Computed values

According to GGA-PBEsol, monoclinic barium indium oxide in C2/m has an atomic volume of 16.9 A^3/atom. Measurements on Ba2In2O5 (Ima2) find a volume of 16.97 Å³/atom (diffraction). At the MACE-MPA-0 (machine-learned potential) level, tetragonal BiCaO₂I in I4mm shows an atomic volume of 22.2 A^3/atom. At the PET-OMat-S (machine-learned potential) level, monoclinic AlCu₄WTi₂ in P2₁/m shows an atomic volume of 14.1 A^3/atom. At the GGA-PBEsol level, hexagonal Ga₂CuInO₄ in P6̄m2 shows an atomic volume of 11.8 A^3/atom. According to r²SCAN+D3(BJ), SnPtS2Se2 in C2/m has an atomic volume of 22.2 A^3/atom. At the r²SCAN level, monoclinic GaCsO₂ in C2/m shows an atomic volume of 14.8 A^3/atom. According to r²SCAN, orthorhombic Ga₂Pd₃Mg₃ in Cmcm has an atomic volume of 17.0 A^3/atom. At the GGA-PBEsol level, monoclinic PdPt₂Ge in C2/m shows an atomic volume of 14.9 A^3/atom.